- MoSi4Ti(110) surface [F222, no. 22], 4.0 Å thick film: LDA surface energy γ 2.3 J m-2
- GeNbSiTi(010) surface [Cm, no. 8], 3.6 Å thick film: revPBE near-Fermi-level density of states (DOS, window half-width ≈ 0.2 eV) 0.875 states/eV per atom
- rhombohedral F3Ga, point defect S_F, 16.7% S-doped: GGA-PBEsol theoretical max. energy gap near EF 1.044 eV, theoretical energy of the lowest unoccupied state relative to the highest occupied state 0.670 eV; vs measured: undoped F3Ga (R-3c): band gap = 9.8 eV
- AlGaIn3P5 [R3m, no. 160]: SevenNet-0 (machine-learned potential) softest optical mode frequency at q = 0 (negative if unstable) 41.84 1/cm
- MoSTe3W [P3m1, no. 156], neutral point defect v_Mo, 24-atom supercell: rev-vdW-DF2 mean outward NN displacement Δr around the defect -0.093 Å, largest atomic shift in the host crystal 0.104 Å
- BiIn(100) surface [P4/nmm, no. 129], 12.2 Å thick film: GGA-PBEsol surface energy γ 0.5 J m-2
- GeSb2Te4 [R3m, no. 160], two-dimensional (2D) nanosheet, layer number N = 1: rev-vdW-DF2 average nearest-neighbor distance 2.979 Å, separation of the outermost nuclei along the surface normal 11.14 Å, length of lattice vector a 4.235 Å
- MgCdHgZnTe4 [I-4]: LDA electron band mass 0.07 m_0
- HgBa2CuO4 [P4/mmm], Y substituting for Ba, 1 in 8: GGA-PBEsol length of lattice vector a 3.859 Å, lattice parameter c 9.328 Å, mean dopant–neighbour distance over the 8 closest atoms 2.453 Å, lattice volume change on a per-atom basis -2.836 %
- Ag2PAs2Br [Pmn21]: GGA-PBE near-Fermi-level density of states (DOS, window half-width ≈ 0.4 eV) 0.367 states/eV per atom
- Bi3SbTe6 [Cm], sheet, 2 layers: PET-OMat-S+D3(BJ) (machine-learned potential) cleavage energy Ecl 0.4 J m-2
- cubic perovskite BaO3Zr: HSE theoretical max. energy gap near EF 4.733 eV, theoretical energy of the lowest unoccupied state relative to the highest occupied state 4.733 eV; vs measured: optical gap = 4.76 eV (assuming an indirect gap, at an unstated temperature, from a Tauc plot of transmission, on a single crystal)
- Sn3Te2 [P2_1/m, no. 11]: MACE-MPA-0 (machine-learned potential) average volume per atom 33 Å³ per atom
- Bi2S3Sb2Se2Te [Cm, no. 8]: PET-OMAD-S+D3(BJ) (machine-learned potential) E_form -0.3 eV per atom
- β-CSi(110) surface, d_slab = 13.9 Å, hydrogen termination: MACE-MPA-0 (machine-learned potential) surface formation energy with respect to the bulk and H2 molecules -0.393 J m-2
- bronze-phase O2Ti(001) surface, 6.3 Å thick film: SevenNet-0 (machine-learned potential) surface energy γ 0.3 J m-2; vs measured: O2Ti (rutile, P42/mnm): mean surface energy = 2.2 J/m² (calorimetry)
- AlB2-type B2Nb [P6/mmm, no. 191], point defect Zr_Nb, 1 out of 8: AM05 near-Fermi-level density of states (DOS, window half-width ≈ 0.4 eV) 0.311 states/eV per atom
- 1:2 ordered perovskite Ba3MgNb2O9: r²SCAN length of lattice vector a 5.782 Å, lattice parameter c 7.096 Å; vs measured: a = 5.776, c = 7.089 Å (hexagonal perovskite, ceramic, 298 K)
- ordered Sn0.25Ge0.125Si0.625 [Cm, no. 8]: r²SCAN theoretical energy of the lowest unoccupied state relative to the highest occupied state 0.129 eV
- CsCl-type LaHg [Pm-3m], neutral Hg vacancy, 32-atom cell, Hg-rich: PBE+D3(BJ) (remark: doubtful: it includes the strain energy of another functional's geometry) formation energy E_f 1.9 eV
- rock salt CHf(001) surface, 20.9 Å thick film: GGA-PBEsol (remark: doubtful: it includes the strain energy of another functional's geometry) surface energy γ 2.0 J m-2; vs measured: CHf (phase not stated): mean surface energy = 2.13 J/m² (1723 K, multiphase equilibrium)
- wurtzite SZn(10-10) surface [P6_3mc, no. 186], 9.8 Å thick film: GGA-PBE electron affinity (EA) 3.6 eV; vs measured: SZn (zincblende, F-43m): electron affinity = 3.9 eV
- rock-salt SnS [Fm-3m]: r²SCAN length of lattice vector a 5.804 Å, density ρ 5.122 g/cm3, average nearest-neighbor distance 2.902 Å, average distance d_avg from S to the 6 nearest atoms 2.902 Å; vs measured: a = 5.8 Å (NaCl type, 298 K); SnS (Pnma): density = 5.08 g/cm³ (288 to 298 K)
- Cd2FN(11-20) surface [R-3m, no. 166], 3.5 Å thick film: GGA-PBEsol near-Fermi-level density of states (DOS, window half-width ≈ 0.2 eV) 0.351 states/eV per atom
- ordered Hf0.5Zr0.5 [P-6m2, no. 187], neutral point defect v_Zr, 36-atom supercell: optB88-vdW near-Fermi-level density of states (DOS, window half-width ≈ 0.4 eV) 1.006 states/eV per atom
- white tin (Sn), (100) face, 5.9 Å thick film: GGA-PBEsol (remark: doubtful: it includes the strain energy of another functional's geometry) surface energy γ 0.4 J m-2; vs measured: Sn (I41/amd): mean surface energy = 0.685 J/m² (at the melting point)
- GaAl4As4Sb [R3m], (11-20) surface, 6.2 Å film: optB88-vdW electron affinity (EA) 4.9 eV
- Nb2AsP [Imm2], (010) surface, 5.1 Å film: GGA-PBEsol average nearest-neighbor distance 2.497 Å, film thickness (nucleus to nucleus) 3.398 Å, separation of the closest pair of atoms 2.444 Å
- ordered Ge0.5Si2.5N4 [Pm, no. 6], point defect S_N (site 1 of 8), 1 out of 16: PBEsol+D3(BJ) theoretical max. energy gap near EF 1.543 eV, theoretical energy of the lowest unoccupied state relative to the highest occupied state 0.111 eV
- Al3Zr [C2/m, no. 12], point defect Ge_Al (site 2 of 3), 1 out of 24: r²SCAN length of lattice vector a 5.645 Å, length of lattice vector b 5.646 Å, lattice parameter c 9.070 Å, mean dopant–neighbour distance over the 12 closest atoms 2.941 Å, lattice volume change on a per-atom basis -0.171 %
- Heusler Ag2InLi(110) surface, 9.4 Å thick film: GGA-PBE average nearest-neighbor distance 2.810 Å, film thickness (nucleus to nucleus) 7.820 Å, separation of the closest pair of atoms 2.779 Å
- CuAu-type BiNa, neutral point defect O_i, 32-atom supercell: GGA-PBEsol largest atomic shift in the host crystal 0.319 Å